First-principles data

K2CdSiS4 in Pmmn was studied in hybrid DFT (HSE06), where its V/N equals 30.6 Å3/atom.

Within DFT (PBEsol), Li2YScO4 in P2/c is found to have a V/N of 11.2 Å3/atom.

Within DFT (r2SCAN), Ag1 Au1 Te4 in P2/c, no. 13 is found to have a V/N of 29.5 Å3/atom. Measurements on it find a volume of 27.76 Å³/atom (diffraction).

Within DFT (PBE), As1 Li10 Si2 in R3̄m, no. 166 is found to have a V/N of 14.6 Å3/atom.

Within DFT (PBE), La4 O4 S1 Se1 in P2/c, no. 13 is found to have a V/N of 20.4 Å3/atom.

Within DFT (PBE), GdPt4In in F-43m is found to have a V/N of 18.8 Å3/atom.

Within PBE+U, F6 K1 Ni2 in Fm3̄m, no. 225 is found to have a V/N of 13.9 Å3/atom.

GdGaAl3 in I4mm was studied in DFT (r2SCAN), where its V/N equals 19.5 Å3/atom.

Within DFT (r2SCAN), O4 Pr2 Zn1 in Cmce, no. 64 is found to have a V/N of 13.7 Å3/atom.

Cu2 Ge2 La1 Ni4 in Cmcm, no. 63 was studied in DFT (r2SCAN), where its V/N equals 15.0 Å3/atom.

Within DFT (r2SCAN), La1 Na1 S4 in I422, no. 97 is found to have a V/N of 22.1 Å3/atom.

Cs2 F4 Mg1 in I4/mmm, no. 139 was studied in hybrid DFT (HSE06), where its V/N equals 18.9 Å3/atom.

Cl2 F5 Rb1 Sc2 in I4/mmm, no. 139 was studied in r2SCAN+rVV10, where its V/N equals 19.0 Å3/atom.

Ag1 O4 V1 Zn1 in Cc, no. 9 was studied in DFT (r2SCAN), where its V/N equals 14.2 Å3/atom.

Cd(AsF6)F in Pmma (no spin) was studied in DFT (r2SCAN), where its V/N equals 15.1 Å3/atom.

Within hybrid DFT (HSE06), Hg1 Pt1 Sc2 Sn2 in P4̄m2, no. 115 is found to have a V/N of 22.8 Å3/atom.

Within r2SCAN+U, O'3-NaNiO₂ in C2/m, no. 12 is found to have a V/N of 9.8 Å3/atom. Experimentally, it has a volume of 9.98 Å³/atom (diffraction).

Within r2SCAN+rVV10, MnRhTe in F-43m is found to have a V/N of 19.0 Å3/atom.

Within DFT (r2SCAN), Rh2O3 in P21/m is found to have a V/N of 12.1 Å3/atom.

Ag2 Ba1 Hg2 S4 in P4/nbm, no. 125 was studied in r2SCAN+rVV10, where its V/N equals 27.6 Å3/atom.

Mg2SeS in I-42d was studied in hybrid DFT (HSE06), where its V/N equals 24.5 Å3/atom.

Co1 H6 Mg2 in Fm3̄m, no. 225 was studied in DFT (r2SCAN), where its V/N equals 7.1 Å3/atom.

Within r2SCAN+rVV10, Ba2 Cu1 O4 Pd1 in Pmma, no. 51 is found to have a V/N of 16.7 Å3/atom.

LiCoGeO4 in P4122 was studied in r2SCAN+U, where its V/N equals 9.3 Å3/atom.

CeB2C in R-3m was studied in DFT (PBE), where its V/N equals 11.9 Å3/atom. In the lab, CeB2C (R-3m) shows a volume of 11.85 Å³/atom (diffraction).

F5 Ni1 Sr1 in C2/m, no. 12 was studied in r2SCAN+U, where its V/N equals 12.4 Å3/atom.

Within DFT (r2SCAN), Ra2AgO3 in Immm is found to have a V/N of 19.6 Å3/atom.

Within DFT (PBE), C1 Re2 Si1 Y1 in Cmcm, no. 63 is found to have a V/N of 15.7 Å3/atom.

Within r2SCAN+rVV10, CsAgLaBrCl4 in Ima2 is found to have a V/N of 28.6 Å3/atom.

Within DFT (PBE), TlScS2 in P63/mmc is found to have a V/N of 23.5 Å3/atom.

Within DFT (r2SCAN), NH4VHCl2 in P21/m is found to have a V/N of 12.3 Å3/atom.

Eu2 Se4 Si1 in I4̄2d, no. 122 was studied in r2SCAN+rVV10, where its V/N equals 31.3 Å3/atom.